Calculated properties

| Crystal | Space group | Case | experiment | Theory | Remark | top zone-centre optical mode [cm^-1] |
|---|---|---|---|---|---|---|
| LaN2 | Fm-3m, no. 225 | - | - | DFT-LDA | without LO-TO splitting | 298 |
| AlBP2 | P3m1, no. 156 | - | - | PET-OMAD-S (machine-learned potential) | without LO-TO splitting | 681 |
| HfVNb2N4 | P-6m2, no. 187 | - | - | PET-MAD-S 1.6 (machine-learned potential) | without LO-TO splitting | 679 |
| CaF2-type CoSi2 | - | pressure: 15 GPa | - | GFN1-xTB (tight binding) | without LO-TO splitting | 405 |
| ZrHfNb2N4 | P-6m2, no. 187 | - | - | PET-OMAD-S (machine-learned potential) | without LO-TO splitting | 629 |
| TaNbP2 | P4/mmm, no. 123 | - | - | DFT (PBEsol) | without LO-TO splitting | 358 |
| TiN | - | - | - | GFN1-xTB (tight binding) | without LO-TO splitting | 286 |
| wurtzite SiC | - | pressure: 6 GPa | SiC (3-layer polytype, F-43m) at ambient pressure: highest zone-centre phonon = 795 cm⁻¹ (Raman) | Vashishta (force field) | without LO-TO splitting | 1048 |
| Mg2SiO4 | Fd-3m, no. 227 | - | highest zone-centre phonon = 837 cm⁻¹ (spinel, powder, micro-Raman) | DFT (PBEsol) | without LO-TO splitting | 810 |
| AuInO2 | P63/mmc | - | - | PET-OMAD-S (machine-learned potential) | without LO-TO splitting | 646 |
| rock salt CaSe | Fm-3m, no. 225 | pressure: 6 GPa | CaSe (Fm-3m) at ambient pressure: highest zone-centre phonon = 168 cm⁻¹ (single crystal, infrared reflection) | DFT (PBEsol) | without LO-TO splitting | 220 |
| B2 TiRu | - | pressure: 6 GPa | - | DFT (PBE) | without LO-TO splitting | 233 |